{"compound": "H₇RhSr", "space_group": "C2, No. 5", "method": "DFT-LDA", "volume [Å³/atom]": 8.8}
{"compound": "Al₃Os", "space_group": "P6₃/mmc, No. 194", "method": "r2SCAN meta-GGA", "volume [Å³/atom]": 15.4}
{"compound": "RbLi5As2", "space_group": "R-3m", "method": "r2SCAN meta-GGA", "volume [Å³/atom]": 19.4}
{"compound": "Mn₂O₄Si", "space_group": "Fddd, No. 70", "method": "HSE06 hybrid DFT", "volume [Å³/atom]": 11.3, "experiment": "Mn2O4Si (Pnma): volume 11.61 Å³/atom (diffraction)"}